| Formula | Symmetry | System | Method | Atomic volume [Å^3/atom] | lab value |
|---|---|---|---|---|---|
| lithium beryllium phosphide (LiBeP) | P4/nmm, No. 129 | +1% isotropic strain within the (001) plane | DFT-LDA | 12.6 | unstrained LiBeP (P4/nmm): volume = 13.15 Å³/atom (diffraction) |
| tetragonal HfO2 | - | - | DFT (PBEsol) | 10.9 | HfO2 (P21/c): volume = 11.53 Å³/atom (diffraction) |
| Br1 N2 Sc1 V2 | P-6m2, No. 187 | - | DFT (PBE) | 13.2 | - |
| zirconium phosphide (ZrP2) | P6/mmm, No. 191 | - | DFT-LDA | 15.6 | ZrP2 (Pnma): volume = 16.69 Å³/atom (diffraction) |
| ordered Mg0.5Cd0.5Ga2O4 | F-43m, No. 216 | +2% isotropic strain within the (001) plane | SevenNet-0+D3(BJ) (machine-learned potential) | 11.3 | - |
| YLiSi | P-62m | - | DFT (PBE) | 20.1 | - |
| C2 Si1 Ta1 | R3m, No. 160 | - | PET-OMat-S (machine-learned potential) | 12.4 | - |
| ordered Sn0.375Ge0.0625Si0.5625 | R3m, No. 160 | - | PET-MAD-S 1.6 (machine-learned potential) | 25.5 | - |
| In3GaN4 | Pm | - | PBEsol+D3(BJ) | 14.4 | - |
| Ni3Fe | P-6m2 | - | DFT (PBE) | 11.1 | Ni3Fe (Pm-3m): volume = 11.14 Å³/atom (diffraction) |
| Zr2Ag | I4/mmm | -1% uniaxial strain along [100] | DFT (PBE) | 21.4 | unstrained Zr2Ag (I4/mmm): volume = 21.08 Å³/atom (diffraction) |
| lanthanum scandium oxide (LaScO3) | P3m1, No. 156 | - | DFT (PBEsol) | 13.6 | LaScO3 (Pnma): volume = 13.31 Å³/atom (diffraction) |
| B1 In1 N2 | P-6m2, No. 187 | - | rev-vdW-DF2 | 14.5 | - |
| petedunnite (CaZnSi2O6) | - | - | DFT-LDA | 10.7 | volume = 11.18 Å³/atom (diffraction) |
| Ge2 Nb1 Si6 W3 | Cm, No. 8 | - | DFT (PBEsol) | 14.0 | - |
| kesterite Cu2ZnSnSe4 | I-4, No. 82 | - | PET-MAD-S 1.6 (machine-learned potential) | 23.2 | Cu2ZnSnSe4 (I-42m): volume = 22.93 Å³/atom (diffraction) |